Simulation summary

Crystal & Space group & Case & experiment & Functional & Remark & Result \\
\hline
hexagonal KAuTe & No. 194 & (11$\bar{2}$3)-oriented surface & - & r2SCAN+rVV10 & - & surface energy per unit area 0.38 J/m^2 \\
CCTO (CaCu$_{3}$Ti$_{4}$O$_{12}$) & - & - & bulk modulus 212 GPa (powder, energy-dispersive X-ray diffraction to 46 GPa at room temperature) & r2SCAN+U & - & compression modulus 227 GPa \\
trigonal Nb$_{2}$C & No. 164 & (01$\bar{1}$1)-oriented surface & - & r²SCAN & - & work function Φ 4.33 eV \\
monoclinic Na$_{3}$InO$_{3}$ & No. 14 & temperature: 900, bands: hse06, carriers: electrons, doping: 19 & - & strained cells' levels (r2SCAN, without spin-orbit coupling) & - & electron deformation potential 0.5 eV \\
tetragonal Sc$_{4}$Pt$_{3}$Al$_{16}$ & No. 123 & - & - & r²SCAN & - & average interband ε$_{2}$ from 800 to 2500 nm 31.4; spectrally averaged (700–1350 nm) volume-normalised absorption of a small nanosphere in water 3.7 μm² per μm³; spectrally averaged (400–700 nm) volume-normalised absorption of a small nanosphere in water 11.8 μm² per μm³ \\
cubic ScGa & No. 221 & - & ScGa (Cmcm): volume 19.98 Å³/atom (diffraction) & r²SCAN & - & mean atomic volume 18.6 Å^3/atom \\
hexagonal AlHf$_{3}$N$_{2}$ & No. 194 & - & - & the bands' velocities (r2SCAN, with PBEsol's spin-orbit correction) & - & unscreened free-carrier plasma energy (r2SCAN meta-GGA, any SOC correction included) 2.76 eV \\
orthorhombic Sc$_{3}$Zn$_{2}$Al & No. 65 & - & - & GGA-PBEsol & - & density 4.43 g/cc; formation energy ΔE$_{cp}$ relative to the most competing phases 1 meV/atom; D(E$_{F}$) 0.90 per eV per atom \\
orthorhombic In$_{4}$BiP$_{3}$ & No. 38 & temperature: 300, mass of: Bi, mass: 74.9 & - & Boltzmann equation in r2SCAN+rVV10, with Bi's mass set to 74.9 & without scattering by electrons; metallic, and in good metals electrons carry most of the heat; the lattice part leaves out scattering by electrons, so may be too high & κ$_{L}$ along b at 300 K (r2SCAN, phonon BTE, modified mass for one element) 8.67 W/m-K; κ$_{L}$ along c at 300 K (r2SCAN BTE, mass of one atomic species changed) 8.40 W/m-K \\
monoclinic Al$_{2}$Sn$_{2}$O$_{7}$ & No. 15 & - & - & r2SCAN+rVV10 & - & mean atomic volume 12.8 Å^3/atom \\
cubic PdSb$_{2}$ & No. 205 & - & - & r2SCAN+rVV10, from the Fermi surface & - & average plasma frequency 2.85 eV \\
spinel MgSc$_{2}$Te$_{4}$ & - & - & - & r2SCAN+rVV10 & - & mean atomic volume 31.3 Å^3/atom \\
monoclinic Ti$_{5}$O & No. 15 & - & - & anisotropic Eliashberg theory in r2SCAN & - & T$_{c}$ (anisotropic Eliashberg, r2SCAN) 1.2 K \\
NbMnGe & P-62m & (20-21) surface & - & r²SCAN & - & surface energy per unit area 1.94 J/m^2 \\
TlBi2Te & P4/mmm & - & - & r2SCAN+rVV10 & - & ΔH$_{f}$ -0.07 eV atom⁻¹ \\
CdCo$_{2}$O$_{4}$ spinel & - & - & - & r2SCAN+U & - & mean atomic volume 10.4 Å^3/atom \\